{"compound": "WGeSi", "space_group": "I4mm", "method": "PET-OMat-S (machine-learned potential)", "V/N [A^3/atom]": 14.5}
{"compound": "NbMoN2", "space_group": "P3m1", "method": "PBE", "V/N [A^3/atom]": 10.5}
{"compound": "B2 CoFe", "method": "PBE", "V/N [A^3/atom]": 11.6, "experiment": "volume = 11.66 Å³/atom (diffraction)"}
{"compound": "Ru2RhCo2", "space_group": "R3m", "method": "PBEsol", "V/N [A^3/atom]": 12.3}
{"compound": "zinc-blende SiGe", "method": "LDA", "V/N [A^3/atom]": 20.8}
{"compound": "Ge2TeSe", "space_group": "R3m", "method": "PBEsol", "V/N [A^3/atom]": 24.0}
{"compound": "GaBAl2N2P2", "space_group": "Pm", "method": "PBE", "V/N [A^3/atom]": 13.5}
{"compound": "BiSbTe3", "space_group": "C2/m", "method": "CHGNet 0.3.0+D3(BJ) (machine-learned potential)", "V/N [A^3/atom]": 32.7}
{"compound": "ferroelectric LiNbO3", "space_group": "R3c", "method": "PW91", "V/N [A^3/atom]": 10.9, "experiment": "volume = 10.63 Å³/atom (293 K, diffraction)"}
{"compound": "GeNi2O4", "space_group": "Fd-3m", "method": "PBE", "V/N [A^3/atom]": 10.3}
{"compound": "ZrTi3", "space_group": "P6_3/mmc", "method": "EAM (force field)", "V/N [A^3/atom]": 18.9}
{"compound": "BaSrZn2O2S2", "space_group": "Amm2", "method": "r2SCAN+D3(BJ)", "V/N [A^3/atom]": 18.2}
{"compound": "VTiO4", "space_group": "Cmmm", "method": "MACE-MPA-0 (machine-learned potential)", "V/N [A^3/atom]": 10.6}
{"compound": "tin(IV) oxide (SnO2)", "space_group": "P6_222", "method": "SevenNet-l3i5 (machine-learned potential)", "V/N [A^3/atom]": 23.6, "experiment": "SnO2 (P42/mnm): volume = 11.92 Å³/atom (diffraction)"}
{"compound": "CoAs", "space_group": "Pnma", "method": "PBE", "V/N [A^3/atom]": 13.5, "experiment": "volume = 13.52 Å³/atom (diffraction)"}
{"compound": "magnesium silicon nitride (MgSiN2)", "space_group": "R-3m", "method": "PET-MAD-S 1.6 (machine-learned potential)", "V/N [A^3/atom]": 8.4}
{"compound": "Ag", "space_group": "Fm-3m", "method": "PET-OMat-S (machine-learned potential)", "V/N [A^3/atom]": 17.9, "experiment": "volume = 17.06 Å³/atom (diffraction)"}
{"compound": "W2CoNi", "space_group": "Pmmm", "method": "LDA", "V/N [A^3/atom]": 12.6}
{"compound": "B1 zirconium(IV) carbide", "method": "r2SCAN", "V/N [A^3/atom]": 13.1, "experiment": "volume = 12.98 Å³/atom (298 K, diffraction)"}
{"compound": "CoCuAl3", "space_group": "P3m1", "method": "PBEsol", "V/N [A^3/atom]": 13.9}
{"compound": "AlGaN2", "space_group": "Cm", "method": "PBEsol", "V/N [A^3/atom]": 11.2}
{"compound": "HfTiN2", "space_group": "C2/m", "method": "PET-OMAD-S (machine-learned potential)", "V/N [A^3/atom]": 10.4}
{"compound": "SmPtSi3", "space_group": "Fmm2", "method": "PBE", "remark": "doubtful: the pseudopotential, basis or grid may have caused an error", "V/N [A^3/atom]": 18.0}
{"compound": "Sc2Al3GaN6", "space_group": "Cm", "method": "PET-OMAD-S (machine-learned potential)", "V/N [A^3/atom]": 9.5}